crystal	space group	case	functional	remark	result	measured
hollandite-type Ir$_4$KO$_8$	I4/m, #87	-	MACE-MPA-0 (machine-learned potential)	-	V/N 12.6 Å³ per atom	volume 12.23 Å³/atom (110 K, diffraction)
rhombohedral FeMnSSe	R3m, #160	-1.2% biaxial strain in the (10-10) plane	PBEsol	-	net magnetic moment μ 1.24 μB per atom	-
tetragonal AlGaN$_3$Sc	I4mm, #107	-3% biaxial strain in the (001) plane, other dimensions held	PBE	doubtful	average electron effective mass 0.21 m_e	-
SiO2	P41212	at 6 GPa	BKS (force field)	-	enthalpy relative to the I4/mmm phase -245.8 meV/atom	-
orthorhombic AlAs$_2$In	Pmn2$_1$, #31	-	PBEsol	-	harmonic average of the effective mass of holes over crystal directions 0.126 m_e	-
tetragonal Ca$_2$CdS$_4$Zn	P4/mmm, #123	-	AM05	-	calculated E$_{gap}$ 0.00 eV	-
ZrSiO4	F-43m	-	PBEsol	-	lowest optical-branch frequency at the BZ center (negative for an imaginary mode) 48.67 1/cm; average ε$_∞$ 2.317; directionally averaged long-wavelength refractive index 1.522; Δn (n$_e$ − n$_o$) 0.000	ZrSiO4 (phase not stated): refractive index 1.96 (mean index); ZrSiO4 (zircon, I41/amd): electronic permittivity 3.84 (at optical frequencies, approximate), size of the birefringence 0.055 (at 589 nm)
orthorhombic Ge$_9$Sn	Imm2, #44	+2.25% uniaxial strain along [100], other dimensions held	PBEsol	-	N(E) within ~0.2 eV of E$_F$ 0.037 states/eV per atom; E$_{strain}$ 4.337 meV/atom; tension-positive uniaxial stress 2.598 GPa	-
tetragonal MnNi$_6$Pt	P4/mmm, #123	-	PBE	-	net magnetic moment μ 0.89 μB per atom	-
BaPbZr2O6	Pmm2	+3% biaxial strain in the (100) plane	PBEsol	-	E$_{strain}$ 19.01 meV/atom; half-trace of the in-plane stress tensor (compression negative) 6.398 GPa	-
fluorite-type nickel disilicide	-	-1.5% biaxial strain in the (001) plane	GFN1-xTB (tight binding)	-	E$_{strain}$ -1.349 meV/atom; half-trace of the in-plane stress tensor (compression negative) 0.542 GPa	-
B-niobia	C2/c, #15	-	PBE+D3(BJ)	-	V/N 12.1 Å³ per atom	volume 11.91 Å³/atom (diffraction)
TiFeO3	R3c	-0.5% biaxial strain in the (0001) plane	PBE	-	net magnetic moment μ 0.00 μB per atom	-
tetragonal GeHg$_2$Se$_4$	I$\bar{4}$, #82	+0.5% biaxial strain in the (100) plane	HSE06@PBE	-	calculated direct gap E$_g$,dir 1.160 eV	unstrained GeHg2Se4 (I-4): optical gap 1.17 eV (at an unstated temperature, by diffuse reflectance)
cubic B$_4$NP$_3$	P$\bar{4}$3m, #215	-	GW (G0W0@PBEsol)	-	calculated direct gap E$_g$,dir 1.313 eV	-
hexagonal Fe$_3$GeZr$_2$	P6$_3$/mmc, #194	-1.2% biaxial strain in the (0001) plane	CHGNet 0.3.0 (machine-learned potential)	-	E$_{strain}$ 2.087 meV/atom; half-trace of the in-plane stress tensor (compression negative) -1.870 GPa	-
rhombohedral InO$_3$Sc	R3c, #161	-	MACE-MPA-0 (machine-learned potential)	-	K$_0$ 162 GPa	-
monoclinic O$_4$TiV	Pc, #7	+1.5% biaxial strain in the (001) plane	PBE	-	maximum first-shell bond length around vanadium 2.073 Å; strain perpendicular to the (001) plane -1.001 %	-
tetragonal AlGa$_2$N$_4$Sc	P4mm, #99	-	MACE-MPA-0 (machine-learned potential)	without LO-TO splitting	highest optical phonon frequency at Γ 697 1/cm	-
tetragonal Ag$_2$Al$_3$Cu$_2$	I4mm, #107	+1% biaxial strain in the (001) plane, other dimensions held	r2SCAN	-	N(E) within ~0.2 eV of E$_F$ 0.199 states/eV per atom; E$_{strain}$ 2.090 meV/atom; half-trace of the in-plane stress tensor (compression negative) 2.333 GPa	-
rhombohedral lithium bismuthate (LiBiO$_3$)	R$\bar{3}$c, #167	on the lattice of LiNbO3	HSE06@PBE	-	calculated direct gap E$_g$,dir 2.566 eV	unstrained LiBiO3 (Pccn): optical gap 1.8 eV (diffuse reflectance)
orthorhombic B$_2$FeMo	Pmc2$_1$, #26	-	WC	-	calculated E$_{gap}$ 0.00 eV	-
hexagonal lithium hydride (LiH)	P6$_3$/mmc, #194	-	rSCAN	-	calculated E$_{gap}$ 2.25 eV	-
rhombohedral MoNbS$_6$V$_2$	R3, #146	+1.5% biaxial strain in the (0001) plane	BLYP	doubtful: it relaxed to a cell whose proportions differ from the given one's by over 8%	V/N 18.9 Å³ per atom	-
tetragonal HgNi$_2$Si	P4/mmm, #123	at 12 GPa	PBE	-	dilatation ΔV/V -7.034 %	-
thiospinel Cr$_4$CuFeS$_8$	-	-	SevenNet-l3i5 (machine-learned potential)	-	heat of formation -0.63 eV per atom	-
orthorhombic Si$_4$TiV	Amm2, #38	-1.5% uniaxial strain along [001]	PBEsol	-	N(E) within ~0.2 eV of E$_F$ 0.530 states/eV per atom	-
hexagonal GaInO$_6$Y$_2$	P$\bar{6}$m2, #187	at 6 GPa	HSE06@PBE	-	calculated E$_{gap}$ 4.09 eV	-
trigonal AlAs$_3$In$_2$	P3m1, #156	-	r²SCAN+rVV10	-	lowest optical-branch frequency at the BZ center (negative for an imaginary mode) 40.53 1/cm	-
ferrous bromide (FeBr$_2$)	-	ultrathin sheet	PBEsol	-	calculated E$_{gap}$ 0.00 eV	-
ilmenite-type LN	-	at 8 GPa	PET-OMAD-S (machine-learned potential)	-	lowest optical-branch frequency at the BZ center (negative for an imaginary mode) 172.5 1/cm	-
cubic GeInNi$_2$	Fm$\bar{3}$m, #225	-	PET-OMat-S (machine-learned potential)	-	heat of formation -0.03 eV per atom	-